Simulation summary

Nb$_{2}$MoWO$_{10}$ [P-4m2]; SCAN; electronic density of states near the Fermi level (within about 0.4 eV): 0.296 states/eV per atom
Sn$_{4}$Zn$_{4}$S$_{7}$Se [P3m1]; r2SCAN+rVV10; electronic density of states near the Fermi level (within about 0.4 eV): 0.212 states/eV per atom
Co5CuAl6 [Cmmm]; BLYP; electronic density of states near the Fermi level (within about 0.4 eV): 0.527 states/eV per atom; spin polarization near the Fermi level: 8.22 %; maximum spin magnetic moment on a single atom: 0.272 μ_B
La$_{6}$GeTe$_{3}$S$_{2}$ [C2/m], [010] axis strained uniaxially by -1.2%; HSE06; electronic density of states near the Fermi level (within about 0.4 eV): 0.363 states/eV per atom; E$_{strained}$ − E$_{unstrained}$: 0.975 meV atom⁻¹; uniaxial normal stress (compression negative): -0.884 GPa
Fe$_{13}$Ge$_{3}$ [Pm-3m], -0.75% (001) biaxial strain; PBEsol; electronic density of states near the Fermi level (within about 0.4 eV): 0.976 states/eV per atom; spin polarization near the Fermi level: -0.12 %; maximum spin magnetic moment on a single atom: 2.482 μ_B; E$_{strained}$ − E$_{unstrained}$: 0.605 meV atom⁻¹; avg. in-plane stress (+ = tension): -1.167 GPa
Mo$_{3}$VSe$_{3}$Te$_{5}$ [P3m1], at p = 6 GPa; HSE06; electronic density of states near the Fermi level (within about 0.4 eV): 0.051 states/eV per atom; spin polarization near the Fermi level: 31.11 %; maximum spin magnetic moment on a single atom: 1.302 μ_B
V4MoGe3 [I4/mcm]; HSE06; electronic density of states near the Fermi level (within about 0.4 eV): 0.448 states/eV per atom
Hf$_{4}$MoGa [P4/mcc]; r2SCAN; electronic density of states near the Fermi level (within about 0.4 eV): 0.892 states/eV per atom; Voigt–Reuss–Hill shear modulus: 45.68 GPa; modulus of elasticity (Hill average): 122.5 GPa; elastic modulus C$_{11}$: 185.2 GPa; elastic modulus C$_{12}$: 112.3 GPa; elastic modulus C$_{13}$: 95.93 GPa
Ag$_{2}$PbSe$_{3}$ [Cmc2$_{1}$]; r2SCAN; electronic density of states near the Fermi level (within about 0.4 eV): 0.421 states/eV per atom
W$_{2}$MoSiC$_{4}$ [P3m1], ordered P3m1 structure with 40% unlike-atom pairs; LDA; electronic density of states near the Fermi level (within about 0.4 eV): 0.560 states/eV per atom
Sb$_{2}$AsTe [C2/m], shear strain of +4.5% between the [010] and [100] directions; HSE06; electronic density of states near the Fermi level (within about 0.4 eV): 0.492 states/eV per atom; E$_{strained}$ − E$_{unstrained}$: 3.969 meV atom⁻¹; stress in shear: 0.907 GPa
Fe$_{5}$CoAl$_{2}$ [Pbam], lattice fixed to that of Fe$_{5}$CoGa$_{2}$; PBEsol (remark: doubtful: two programs disagree under PBEsol); electronic density of states near the Fermi level (within about 0.4 eV): 0.835 states/eV per atom
V12Sn2SiGe [Fm-3], on the lattice of V12Mo2SiGe; PBEsol; electronic density of states near the Fermi level (within about 0.4 eV): 1.210 states/eV per atom
FeRh$_{2}$In [Pm-3m]; r2SCAN; electronic density of states near the Fermi level (within about 0.4 eV): 0.587 states/eV per atom; spin polarization near the Fermi level: -47.06 %; maximum spin magnetic moment on a single atom: 3.441 μ_B; energy relative to the Fm-3m ordering: -6.279 meV atom⁻¹
LiMgCu$_{12}$Al$_{2}$ [Imm2], -0.8% (010) biaxial strain; PBEsol; electronic density of states near the Fermi level (within about 0.4 eV): 0.268 states/eV per atom; E$_{strained}$ − E$_{unstrained}$: 1.448 meV atom⁻¹; avg. in-plane stress (+ = tension): -2.361 GPa
BeAg2GeSe4 [Ama2]; PBEsol; electronic density of states near the Fermi level (within about 0.4 eV): 0.393 states/eV per atom; energy relative to the I-4 ordering: 104.1 meV atom⁻¹
Pd6AlSb [Cmmm]; HSE06; electronic density of states near the Fermi level (within about 0.4 eV): 0.250 states/eV per atom
LaCoNb$_{2}$O$_{7}$Cl [P4/mmm]; PBEsol; electronic density of states near the Fermi level (within about 0.4 eV): 0.327 states/eV per atom; spin polarization near the Fermi level: -81.67 %; maximum spin magnetic moment on a single atom: 2.539 μ_B [observed: ordered moment = 3.5 μB (for Co, neutron powder diffraction)]
VMo$_{2}$TaS$_{8}$ [P3m1]; rev-vdW-DF2; electronic density of states near the Fermi level (within about 0.4 eV): 0.305 states/eV per atom; spin polarization near the Fermi level: -11.64 %; maximum spin magnetic moment on a single atom: 0.747 μ_B
G-phase MnAl$_{12}$, [111] axis strained uniaxially by +1.5%; HSE06; electronic density of states near the Fermi level (within about 0.4 eV): 0.203 states/eV per atom
TaV$_{2}$Ni$_{6}$Hg$_{3}$ [Cmmm]; PBEsol; electronic density of states near the Fermi level (within about 0.4 eV): 0.953 states/eV per atom; Voigt–Reuss–Hill shear modulus: 55.46 GPa; modulus of elasticity (Hill average): 150.1 GPa; Poisson's ratio ν$_{H}$ in the Hill approximation: 0.353; polycrystalline longitudinal elastic wave velocity v$_{l}$: 4.432 km s⁻¹; transverse sound velocity v$_{t}$ of the polycrystalline aggregate: 2.114 km s⁻¹
Co$_{3}$PdPt$_{2}$ [Amm2], non-spin-polarized; HSE06; electronic density of states near the Fermi level (within about 0.4 eV): 0.777 states/eV per atom
Co$_{6}$Al$_{5}$Ga$_{3}$ [Pm]; r2SCAN; electronic density of states near the Fermi level (within about 0.4 eV): 0.662 states/eV per atom
Rh$_{4}$Co$_{4}$Hg$_{4}$Al$_{3}$Ga [P-43m], at p = 1.5 GPa; r2SCAN (remark: doubtful: the average over energy may be far from the value at the Fermi level itself, and can even change the other way); electronic density of states near the Fermi level (within about 0.4 eV): 0.554 states/eV per atom